CsKRb2Ag4Te4 in I4mm by GGA-PBEsol -> theoretical band gap 0.77 eV
Hg3NCl3 in Pm by WC -> theoretical band gap 0.69 eV
ScSi2 in P21/m, on the lattice of TiSi2 by MS0 -> theoretical band gap 0.00 eV
Ba2Ag2S2Se in C2/m, (001) plane strained biaxially by +3% by DSH -> theoretical band gap 2.54 eV
Al3NPAs in Imm2, at 7.5 GPa by r2SCAN0 -> theoretical band gap 2.30 eV
SrLuPt2Ga2 in P-3m1 by LDA (VWN) -> theoretical band gap 0.00 eV
Na2LiNbS4 in P-42m by HSE06 hybrid DFT -> theoretical band gap 3.82 eV
TiZr2Zn3 in P4/mmm by rVV10 -> theoretical band gap 0.00 eV
ZrTi2C in Cmmm by HSE06 hybrid DFT -> theoretical band gap 0.00 eV
NaLi3Zr2Se6 in C2 by evGW0@r2SCAN -> theoretical band gap 2.16 eV
HfIrPdIn in F-43m by HSE12s+SOC -> theoretical band gap 0.00 eV
Ru5NiAl6 in P4/mmm by LAK -> theoretical band gap 0.00 eV
CdSc2O in R3m, using the MgSc2O cell parameters by HSE03 -> theoretical band gap 0.00 eV
HfPdNiAl in P63mc by HSE06 hybrid DFT -> theoretical band gap 0.00 eV
Cu2InGaTe4 in I-42m by LMBJ -> theoretical band gap 0.49 eV; vs experiment: Cu2InGaTe4 (alloy, I-42d): band gap 1.27 eV (film, optical absorption)
Bi3InS6 in R3m, (0001) plane strained biaxially by +1.5% by DD-RSH-CAM+SOC -> theoretical band gap 0.80 eV